Computed values

TiP-type hafnium phosphide (space group P6_3/mmc) / DFT (PBEsol) / density of electronic states g(E) within roughly 0.2 eV on either side of the Fermi level: 0.242 states/eV per atom
trigonal WMoSSe3 (space group P3m1) / DFT (LDA) / theoretical band gap: 0.75 eV
tetragonal Cd4CCl4 (space group I4/mmm) / DFT (r2SCAN) / formation energy from the elements: -0.48 eV atom⁻¹
rhombohedral ruthenium cobalt nickel silicide RuCo2Ni2Si10 (space group R-3m), biaxial ε∥ = +1%, (0001) plane / DFT (PBEsol) / length of lattice vector a: 3.810 Å / unit-cell edge length c: 47.44 Å / volumetric mass density: 5.155 g/cm^3 / avg. NN distance rNN: 2.301 Å / minimum first-shell distance around Co: 2.240 Å / longest center-to-vertex distance in the Co coordination polyhedron: 2.349 Å
hexagonal tungsten molybdenum selenide W3MoSe8 (space group P-6m2), at a pressure of 2 GPa / TASK / theoretical band gap: 0.99 eV
RuMo3N4 (space group P63mc), at 5 GPa / PET-OMAD-S (machine-learned potential) / volume per atom: 9.6 Å3/atom
LiH (space group Fm-3m), -2% uniaxial strain along [111] / DFT (LDA) (remark: without LO-TO splitting) / highest-frequency Γ mode without LO–TO splitting: 673 cm^-1 [observed: unstrained LiH (Fm-3m): highest zone-centre phonon 592.4 cm⁻¹]
monoclinic VCo3PO8 (space group C2/m) / PBE+U / volume per atom: 10.9 Å3/atom
VOCl3 (space group P42/mnm), at 1.5 GPa / HSEsol / theoretical band gap: 1.99 eV
8H-silicon carbide, ε_biax = +2% in the (0001) plane, all other strains zero / DFT (PBEsol) / energy relative to the unstrained structure: 14.87 meV/atom / average in-plane stress (tensile positive): 11.10 GPa
MoSiC2 (space group P-4m2), +2% biaxial strain in the (001) plane / PET-OMat-S (machine-learned potential) / volume per atom: 11.9 Å3/atom
ZrHfSe2Te2, isolated sheet / MS2 (remark: doubtful) / density of electronic states g(E) within roughly 0.2 eV on either side of the Fermi level: 0.149 states/eV per atom
CrPS4, sheet / hybrid DFT (HSE06) / maximum site-projected spin moment: 3.028 μB
cubic tin (space group Fm-3m) / GFN1-xTB (tight binding) / GH: 64.87 GPa / Hill-averaged Young's modulus: 174.5 GPa / elastic stiffness c11: 223.5 GPa / elastic stiffness c12: 170.3 GPa / elastic stiffness c44: 116.1 GPa [observed: Sn (I41/amd): shear modulus 20.8 GPa (polycrystal, rolled); Sn (tetragonal, I41/amd): Young's modulus 49.9 GPa]
orthorhombic hafnium germanate (space group Cmmm) / DFT (PBE) (remark: without LO-TO splitting) / highest-frequency Γ mode without LO–TO splitting: 774 cm^-1
BiSbS3, isolated sheet / TPSS / ionization potential: 5.84 eV